{"formula": "KMgWNbO6", "sg": "F-43m", "xc": "DFT (r2SCAN)", "average DOS within approximately ±0.2 eV of the Fermi level [states/eV per atom]": 0.261}
{"formula": "Ag3P", "sg": "Pmm2", "xc": "DFT (r2SCAN)", "average DOS within approximately ±0.2 eV of the Fermi level [states/eV per atom]": 0.267}
{"formula": "ZrO2", "sg": "P42/nmc", "case": "-1% uniaxial strain along [110]", "experimental value": "unstrained ZrO2 (tetragonal, P42/nmc): a = 5.11 Å (face-centred fluorite-type cell), density 6.1 g/cm³ (theoretical density)", "xc": "DFT (PBEsol)", "lattice parameter along the a axis [Å]": 3.574, "lattice parameter c [Å]": 5.185, "crystallographic density Dx [g/cc]": 6.180, "average nearest-neighbor distance ⟨dNN⟩ [Å]": 2.073, "shortest O–X distance (X in the first shell) [Å]": 2.073, "d_max from O to its first coordination shell [Å]": 2.073}
{"formula": "NbOsCo₃Cu₃", "sg": "P-4m2, No. 115", "xc": "DFT (PBEsol)", "formation energy from the elements [eV atom⁻¹]": 0.23}
{"formula": "MgBe2As2", "sg": "P-3m1", "xc": "vdW-DF-cx", "remark": "doubtful", "G_VRH [GPa]": 46.00, "VRH Young's modulus [GPa]": 122.4, "C11 [GPa]": 236.3, "C12 [GPa]": 83.94, "C13 [GPa]": 53.19, "C33 [GPa]": 232.5}
{"formula": "ordered PbS₀.₂₅Se₀.₂₅Te₀.₅", "sg": "Pmmm, No. 47", "xc": "DFT (PBE)", "configurational energy (Pmm2 ordering taken as zero) [meV/atom]": 30.09}
{"formula": "ZrCu₂Al", "sg": "Fm-3m, No. 225", "case": "constrained to the ZrCu₂Cd lattice", "xc": "DFT (PBE)", "C44 [GPa]": 47.39, "Poisson's ratio (Voigt–Reuss–Hill average)": 0.328, "longitudinal wave velocity of the polycrystalline aggregate [km/s]": 4.749, "shear sound speed (polycrystalline) [km/s]": 2.403, "Debye temperature from elastic wave velocities [K]": 315.6}
{"formula": "WSnS₄", "sg": "P-6m2, No. 187", "case": "-2.4% equibiaxial strain in (0001)", "xc": "hybrid DFT (HSE06)", "calculated energy gap [eV]": 0.79}
{"formula": "CrMoN₂", "sg": "P-3m1, No. 164", "xc": "SevenNet-l3i5 (machine-learned potential)", "atomic volume [Å³/atom]": 9.5}
{"formula": "HfVTi₂O₈", "sg": "P422, No. 89", "xc": "PET-OMat-S (machine-learned potential)", "remark": "without LO-TO splitting", "maximum zone-center phonon frequency (no LO-TO splitting) [cm-1]": 748}
{"formula": "VZr", "sg": "Pm-3m, No. 221", "xc": "SCAN", "remark": "not the ground state", "average DOS within approximately ±0.2 eV of the Fermi level [states/eV per atom]": 0.637, "mean Fermi velocity ⟨vF⟩ [10⁵ m/s]": 4.827, "spin polarization ratio near the Fermi energy [%]": -55.24, "maximum local spin moment [μ_B]": 1.992}
{"formula": "ordered Ga₁.₅Al₀.₅NAs", "sg": "Cmm2, No. 35", "case": "-0.5% equibiaxial strain in (001)", "xc": "DFT (PBEsol)", "lattice parameter along the a axis [Å]": 7.078, "b lattice parameter [Å]": 7.153, "lattice parameter c [Å]": 5.105, "crystallographic density Dx [g/cc]": 5.320, "average nearest-neighbor distance ⟨dNN⟩ [Å]": 2.097, "shortest Ga–X distance (X in the first shell) [Å]": 2.060}
{"formula": "PbCdBr₄", "sg": "P2/m, No. 10", "xc": "DFT-LDA", "calculated Eg (direct) [eV]": 2.791}
{"formula": "InScAlN₃", "sg": "P3m1, No. 156", "xc": "PET-OMat-S (machine-learned potential)", "lowest zone-centre optic mode frequency (negative when imaginary) [cm-1]": 63.18}
{"formula": "Be₂Cr₂Co", "sg": "Pnnm, No. 58", "xc": "DFT (PBE)", "maximum local spin moment [μ_B]": 0.000}
{"formula": "Ag3SBr", "sg": "R3", "case": "on the lattice of Ag3SI", "xc": "rSCAN", "calculated Eg (direct) [eV]": 1.286}
{"formula": "bayerite H3AlO3", "sg": "P21/c", "case": "-3% biaxial strain in the (100) plane", "xc": "PBE+D3(BJ)", "atomic volume [Å³/atom]": 6.8}
{"formula": "GaP", "sg": "P-6m2", "experimental value": "GaP (F-43m): shear modulus 55.3 GPa (isotropic average of measured elastic constants), Young's modulus 140 GPa; GaP (zincblende, F-43m): Poisson's ratio 0.307", "xc": "PET-MAD-S 1.6 (machine-learned potential)", "G_VRH [GPa]": 31.21, "VRH Young's modulus [GPa]": 83.78, "E − EZB [meV/atom]": 660.4, "Poisson's ratio (Voigt–Reuss–Hill average)": 0.342}
{"formula": "Ge₂HfSnO₆", "sg": "P4/mmm, No. 123", "xc": "r2SCAN+rVV10", "atomic volume [Å³/atom]": 13.2}
{"formula": "ordered W₀.₇₅Mo₀.₂₅Se₂", "sg": "Cmcm, No. 63", "xc": "PET-OMat-S (machine-learned potential)", "remark": "doubtful: it includes the strain energy of another functional's geometry", "formation energy from the elements [eV atom⁻¹]": -0.56}
{"formula": "TaNbN2", "sg": "P-6", "xc": "PET-MAD-S 1.6 (machine-learned potential)", "K0 [GPa]": 278}
{"formula": "Fe₂S₃", "sg": "R-3c, No. 167", "case": "+1.6% equibiaxial strain in (0001)", "xc": "DFT (PBE)", "⟨σ∥⟩ (tension positive) [GPa]": 4.317}
{"formula": "C40 HfSn₂", "case": "-1.2% equibiaxial strain in (0001)", "experimental value": "unstrained HfSn2 (P6422): a = 5.487, c = 7.625 Å", "xc": "DFT (r2SCAN)", "lattice parameter along the a axis [Å]": 5.445, "lattice parameter c [Å]": 7.651, "crystallographic density Dx [g/cc]": 10.55, "average nearest-neighbor distance ⟨dNN⟩ [Å]": 2.995, "shortest Sn–X distance (X in the first shell) [Å]": 2.995, "d_max from Sn to its first coordination shell [Å]": 3.150}
{"formula": "PbHgSeTe", "sg": "R3m, No. 160", "xc": "PBE+D3(BJ)", "lowest zone-centre optic mode frequency (negative when imaginary) [cm-1]": 13.29}